First-principles data

At the MACE-MPA-0 (machine-learned potential) level, K3Cl2I in P-6m2 shows a wavenumber of the lowest-lying optical phonon at the Brillouin zone centre (negative if imaginary) of 47.82 1/cm.
According to rVV10, GeBiGa₃Te₇ in P3m1, no. 156 has a wavenumber of the lowest-lying optical phonon at the Brillouin zone centre (negative if imaginary) of -63.95 1/cm.
At the GGA-PBE level, In₂GaAs₃ in P3m1, no. 156 (+4.5% biaxial strain in the (0001) plane) shows a wavenumber of the lowest-lying optical phonon at the Brillouin zone centre (negative if imaginary) of 40.12 1/cm.
According to GGA-PBE, cubic perovskite KNbO₃ has a wavenumber of the lowest-lying optical phonon at the Brillouin zone centre (negative if imaginary) of -233.3 1/cm.
According to PBEsol+D3(BJ)-ATM, ordered Zr₀.₅Ti₀.₅O₂ in I-4m2, no. 119 (-1% biaxial strain in the (001) plane) has a wavenumber of the lowest-lying optical phonon at the Brillouin zone centre (negative if imaginary) of -74.29 1/cm, a mean high-frequency relative permittivity of 5.545, a n_avg (long-wavelength limit, mean over directions) of 2.355 and a Δn (n_e − n_o) of -0.157. Experiment gives Zr0.5Ti0.5O2 (Pbcn) a refractive index of 2.2 (film, at 500 nm).
According to SevenNet-0 (machine-learned potential), Nd₂FeO₄ in I4/mmm, no. 139 has a wavenumber of the lowest-lying optical phonon at the Brillouin zone centre (negative if imaginary) of 101.7 1/cm.
According to GGA-PBEsol, Ga₆PAs₂Sb₃ in Pm, no. 6 has a wavenumber of the lowest-lying optical phonon at the Brillouin zone centre (negative if imaginary) of 42.04 1/cm.
According to PBE+D3(BJ), LiBiO₂ in P4mm, no. 99 (+1.5% biaxial strain in the (100) plane) has a wavenumber of the lowest-lying optical phonon at the Brillouin zone centre (negative if imaginary) of 214.7 1/cm, a mean high-frequency relative permittivity of 6.431 and a n_avg (long-wavelength limit, mean over directions) of 2.536.
According to GGA-PBE, Sc₂YGa₃N₆ in Cm, no. 8 has a wavenumber of the lowest-lying optical phonon at the Brillouin zone centre (negative if imaginary) of -187.8 1/cm.
At the GGA-PBEsol level, alpha-GeTe in R3m, no. 160 (+2.4% uniaxial strain along [0001], other dimensions held) shows a wavenumber of the lowest-lying optical phonon at the Brillouin zone centre (negative if imaginary) of 91.11 1/cm.
At the PET-OMat-S (machine-learned potential) level, AgCdSb in F-43m, no. 216 shows a wavenumber of the lowest-lying optical phonon at the Brillouin zone centre (negative if imaginary) of 75.84 1/cm.
At the r²SCAN level, InGaAs₂N₄ in P3m1, no. 156 shows a wavenumber of the lowest-lying optical phonon at the Brillouin zone centre (negative if imaginary) of 76.97 1/cm.
According to MACE-MPA-0 (machine-learned potential), PbSnO₃ in Amm2, no. 38 has a wavenumber of the lowest-lying optical phonon at the Brillouin zone centre (negative if imaginary) of -59.22 1/cm.
According to non-SCC DFTB (tight binding), alpha-cristobalite SiO₂ has a wavenumber of the lowest-lying optical phonon at the Brillouin zone centre (negative if imaginary) of 35.43 1/cm.
At the GGA-PBEsol level, BiOBr in Pnma, no. 62 (+2.25% biaxial strain in the (001) plane, other dimensions held) shows a wavenumber of the lowest-lying optical phonon at the Brillouin zone centre (negative if imaginary) of 31.83 1/cm, a mean high-frequency relative permittivity of 6.476 and a n_avg (long-wavelength limit, mean over directions) of 2.545. Experiment gives BiOBr (layered BiOBr, P4/nmm) a refractive index of 2.2 (nanostructure, at 1550 nm, in the basal plane, spectral ellipsometry).
According to LDA, InAlPSb in R3m, no. 160 has a wavenumber of the lowest-lying optical phonon at the Brillouin zone centre (negative if imaginary) of 51.85 1/cm.
According to rVV10, NiPS₃ in C2/m, no. 12 (+0.75% biaxial strain in the (001) plane) has a wavenumber of the lowest-lying optical phonon at the Brillouin zone centre (negative if imaginary) of 105.0 1/cm.
According to PET-OMat-S (machine-learned potential), ScCuCdAl in F-43m, no. 216 has a wavenumber of the lowest-lying optical phonon at the Brillouin zone centre (negative if imaginary) of 116.2 1/cm.
At the GGA-PBEsol level, neighborite (NaMgF₃) (+1.5% biaxial strain in the (001) plane) shows a wavenumber of the lowest-lying optical phonon at the Brillouin zone centre (negative if imaginary) of 88.24 1/cm, a mean high-frequency relative permittivity of 1.983 and a n_avg (long-wavelength limit, mean over directions) of 1.408. In the lab, unstrained NaMgF3 (neighborite, Pnma) shows a refractive index of 1.364 (at 589 nm, mean, nearly isotropic).
At the GGA-PBE level, Sc4AlN5 in C2/m shows a wavenumber of the lowest-lying optical phonon at the Brillouin zone centre (negative if imaginary) of 190.0 1/cm.
According to PET-OMat-S (machine-learned potential), nitratine (NaNO3) in R-3c (at 2 GPa) has a wavenumber of the lowest-lying optical phonon at the Brillouin zone centre (negative if imaginary) of 75.69 1/cm.
According to SevenNet-0 (machine-learned potential), a two-dimensional crystal of HfW₂S₃Se₃ has a wavenumber of the lowest-lying optical phonon at the Brillouin zone centre (negative if imaginary) of 51.24 1/cm.
At the PBE+D3 level, CaGaSiH in P3m1, no. 156 shows a wavenumber of the lowest-lying optical phonon at the Brillouin zone centre (negative if imaginary) of 153.7 1/cm.
According to SevenNet-0 (machine-learned potential), Mn6AgZnN2 in P4/mmm has a wavenumber of the lowest-lying optical phonon at the Brillouin zone centre (negative if imaginary) of 76.75 1/cm.